Computed values

| compound | symmetry | system | method | result | measured |
|---|---|---|---|---|---|
| Hf2TiTaN | P4/mmm | neutral Ta-on-Ti antisite, 30-atom cell | DFT-r2SCAN | DOS within ~0.4 eV of EF 0.631 states/eV per atom | - |
| FeCo3Ga2 | P4/mmm, tetragonal | Zn_Fe, 1/4 substitution | DFT-PBEsol | DOS within ~0.4 eV of EF 0.558 states/eV per atom; spin polarization near EF -5.50 %; net magnetic moment of the simulation cell (spin only) 14.94 Bohr magnetons; max. atomic spin moment ms 2.819 Bohr magnetons | - |
| HfCuGaAl | Pmmm, orthorhombic | - | N12 | DOS within ~0.4 eV of EF 0.351 states/eV per atom | - |
| FeCoAl2 | I41/amd, tetragonal | - | WC | DOS within ~0.4 eV of EF 0.796 states/eV per atom; spin polarization near EF -31.78 %; max. atomic spin moment ms 0.437 Bohr magnetons | - |
| Sr2Pt4Ga3As | C222, orthorhombic | V_Ga (q = 0) (4-fold site), periodic cell with 30 atoms | r²SCAN+SOC | DOS within ~0.4 eV of EF 0.369 states/eV per atom | - |
| MgPd2Zn | I4/mmm, tetragonal | N_i (q = 0), periodic cell with 32 atoms | DFT-r2SCAN | DOS within ~0.4 eV of EF 0.240 states/eV per atom | - |
| Fe3Ge | Pm-3n, cubic | - | DFT-r2SCAN | DOS within ~0.4 eV of EF 0.432 states/eV per atom; spin polarization near EF -34.92 %; max. atomic spin moment ms 2.813 Bohr magnetons | Fe3Ge (Pm-3m): ordered moment = 2.2 μB (for Fe, by magnetisation measurements) |
| SrRu2IrGa4 | R-3m, rhombohedral | V_Ir (q = 0), periodic cell with 32 atoms | HISS | DOS within ~0.4 eV of EF 0.393 states/eV per atom | - |
| ScNiAl4 | P21/m, monoclinic | Hg_Al (4-fold site), 1/16 substitution | r²SCAN+SOC | DOS within ~0.4 eV of EF 0.316 states/eV per atom | - |
| TiTaRuAl5 | P4/mmm, tetragonal | - | PBEsol+SOC | DOS within ~0.4 eV of EF 0.641 states/eV per atom | - |
| Y4SnN2S | P-6m2 | - | DFT-HSE06 | DOS within ~0.4 eV of EF 0.281 states/eV per atom | - |
| Cu2ZnAlSe4 | I-42m, tetragonal | V_Zn (q = 0), periodic cell with 32 atoms | DFT-PBEsol | DOS within ~0.4 eV of EF 0.563 states/eV per atom | - |
| Ti4Hf3C3N4 | I4mm, tetragonal | - | rev-vdW-DF2 | DOS within ~0.4 eV of EF 0.326 states/eV per atom | - |
| BaInAs | Pnma, orthorhombic | P_As, doped with 25% phosphorus | HISS | DOS within ~0.4 eV of EF 0.127 states/eV per atom | - |
| FeNiZn2 | P4mm, tetragonal | - | DFT-r2SCAN | DOS within ~0.4 eV of EF 0.451 states/eV per atom; spin polarization near EF -37.05 %; max. atomic spin moment ms 2.942 Bohr magnetons | - |
| TaCo2Al | Fm-3m | - | mBEEF | DOS within ~0.4 eV of EF 0.223 states/eV per atom; spin polarization near EF 95.02 %; max. atomic spin moment ms 1.163 Bohr magnetons | ordered moment = 0.75 μB (for Co) |
| Zr3Cr8Al | P3m1, trigonal | Al_Cr (q = 0) (site 1 of 4), periodic cell with 36 atoms | r²SCAN+rVV10 | DOS within ~0.4 eV of EF 0.960 states/eV per atom | - |
| Ca2Pd4InSb3 | P-4m2, tetragonal | In_Pd (q = 0) (site 3 of 3), periodic cell with 30 atoms | HISS | DOS within ~0.4 eV of EF 0.355 states/eV per atom | - |
| MgZr3Ni8 | Cm, monoclinic | Mg_Ni (q = 0) (site 4 of 4), periodic cell with 36 atoms | DFT-HSE06 | DOS within ~0.4 eV of EF 0.512 states/eV per atom | - |
| CoAl5 | I4/mcm, tetragonal | V_Al (q = 0) (2-fold site), periodic cell with 24 atoms | DFT-r2SCAN | DOS within ~0.4 eV of EF 0.387 states/eV per atom | - |
| Hf3Zr2C2N3 | Cm, monoclinic | V_Zr (q = 0) (next to 6 N), periodic cell with 30 atoms | DFT-HSE06 | DOS within ~0.4 eV of EF 0.165 states/eV per atom | - |
| Mo3Ag | Cmmm, orthorhombic | Ag_Mo (q = 0) (8-fold site), periodic cell with 36 atoms | DFT-PBEsol | DOS within ~0.4 eV of EF 0.710 states/eV per atom | - |
| Ti2V2AlN3 | P63/mmc | - | HSEsol | DOS within ~0.4 eV of EF 0.371 states/eV per atom | - |
| GdCoPb2Si | Fmm2 | - | PBEsol+U | DOS within ~0.4 eV of EF 0.403 states/eV per atom; spin polarization near EF 6.96 %; max. atomic spin moment ms 6.925 Bohr magnetons | - |